Computed values

Within DFT (PBEsol), AlN, layered hexagonal structure, planar layers (constrained) (unstrained) is found to have a lattice constant a of 3.301 Å and a lattice constant c of 4.143 Å. YCoSi2 in Cmcm (axes c < a < b) was studied in r2SCAN meta-GGA, where its lattice constant a equals 4.024 Å, its lattice constant b equals 16.167 Å and its lattice constant c equals 3.959 Å. polar orthorhombic Hf0.5Zr0.5O2 (space group Pca2_1) with 3.12% of the cations replaced by In and 3.12% by Ta (relaxed lattice parameters and positions (zero stress), one Hf15Zr15InTaO64 SQS, no configurational averaging) was studied in HSE06 hybrid DFT (remark: not checked against measurements), where its lattice constant a equals 5.258 Å, its lattice constant b equals 5.043 Å and its lattice constant c equals 5.072 Å. When Ni2Ta9S6 (P-62m) is measured, a = 10.134, c = 3.37 Å. Within r2SCAN meta-GGA, Ni2Ta9S6 (nickel tantalum sulfide) in P-62m is found to have a lattice constant a of 10.144 Å and a lattice constant c of 3.388 Å. Within r2SCAN meta-GGA, halite-type Al0.75Sc0.25N with boron replacing 12.5% of the host cations (relaxed lattice parameters and positions (zero stress), one Al30Sc12B6N48 SQS, no configurational averaging) (remark: not checked against measurements) is found to have a lattice constant a of 4.198 Å. Within DFT (PBEsol), halite-type ZnO with strontium replacing 4.17% of the host cations (relaxed lattice parameters and positions (zero stress), one Zn46Sr2O48 SQS, no configurational averaging) (remark: not checked against measurements) is found to have a lattice constant a of 4.305 Å. In experiments on BaSi (Cmcm), a = 5.028, b = 11.929, c = 4.131 Å (diffraction, on the paper's own axes). Within RPBE, barium monosilicide in Cmcm (lattice parameters ordered b > a > c) is found to have a lattice constant a of 5.079 Å, a lattice constant b of 12.318 Å and a lattice constant c of 4.196 Å. Within DFT-LDA, rutile-type TiO2 with 1 substitutional Be on the Ti sublattice and 1 vacancy on the O sublattice per 16-formula-unit cell (energetically most favorable arrangement found, stress-free (P1), referred to the ideal rutile cell with a ≤ b) (remark: not checked against measurements; the rutile cell is partly reconstructed; the rutile cell can't hold a distortion that may lower it) is found to have a lattice constant a of 4.541 Å, a lattice constant b of 4.608 Å, a lattice constant c of 2.907 Å, a volume per formula unit of 30.41 Å³ and a largest deviation of a cell angle from 90° of 0.7 degrees. Within DFT (PBEsol), halite-type GaN with dysprosium replacing 16.7% of the host cations (relaxed lattice parameters and positions (zero stress), one Ga40Dy8N48 SQS, no configurational averaging) (remark: not checked against measurements) is found to have a lattice constant a of 4.432 Å. layered hexagonal (held flat) AlN with In on 8.33% of the cation sites (clamped to the wurtzite phase's (0001) plane at +2% biaxial strain, one quasi-random Al44In4N48 cell) was studied in DFT (PBEsol) (remark: not checked against measurements), where its lattice constant a equals 3.209 Å and its lattice constant c equals 4.416 Å. Within r2SCAN+rVV10, polar orthorhombic (Pca21) Hf0.75Zr0.25O2 with uncompensated vacancies on 4.69% of the O sites (stress-free, one quasi-random Hf24Zr8O61 cell) (remark: not checked against measurements) is found to have a lattice constant a of 5.236 Å, a lattice constant b of 5.026 Å and a lattice constant c of 5.035 Å. Within r2SCAN+rVV10, bulk tetragonal MoSi2 (unstrained) (remark: not checked against measurements) is found to have a lattice constant a of 3.198 Å and a lattice constant c of 7.811 Å.